DFT results

crystal & space group & system & method & remark & result & observed \\
\hline
AlSb & - & at 6 GPa & GGA-PBEsol & - & V/N 26.8 A^3/atom & AlSb (F-43m) at ambient pressure: volume 28.86 Å³/atom (diffraction) \\
IMg$_2$P & R$\bar{3}$m, No. 166 & - & HSE06@PBE & - & computed bandgap energy 1.63 eV & - \\
Cd2BeSeTe2 & I-4m2 & - & GGA-PBEsol & - & bulk modulus B$_0$ 51 GPa & - \\
alpha-NiS & P6$_3$/mmc, No. 194 & -2.4% uniaxial strain along [1-100] & GGA-PBEsol & - & average lateral strain 1.029 % & - \\
CSi$_5$ & I$\bar{4}$m2, No. 119 & - & GGA-PBEsol & - & Hill shear modulus 69.25 GPa; VRH Young's modulus 172.9 GPa; elastic tensor component C$_{11}$ 197.3 GPa; elastic tensor component C$_{12}$ 63.44 GPa; elastic tensor component C$_{13}$ 77.28 GPa; elastic tensor component C$_{33}$ 200.1 GPa & - \\
gamma-Mg$_2$O$_4$Si & - & at 2.5 GPa & GGA-PBEsol & - & lattice parameter along the a axis 8.042 Å; density 3.594 g/cc; ⟨d$_{NN}$⟩ 1.778 Å; shortest O nearest-neighbour distance 1.668 Å; maximum first-shell O–neighbour separation r$_{max}$ 1.668 Å; volume change -1.307 % & Mg2O4Si (ringwoodite, Fd-3m) at ambient pressure: density 3.563 g/cm³; Mg2O4Si (γ (spinel), Fd-3m) at ambient pressure: a = 8.076 Å (300 K, X-ray diffraction) \\
normal spinel Al$_2$MgO$_4$ & - & -4.5% biaxial strain in the (001) plane & LDA & doubtful & hole effective mass m$_h$* harmonically averaged over directions 1.809 m_e & - \\
AgCuSn$_3$ & P3m1, No. 156 & - & GGA-PBEsol & without LO-TO splitting & ω$_{max}$(Γ) 152 cm^-1 & - \\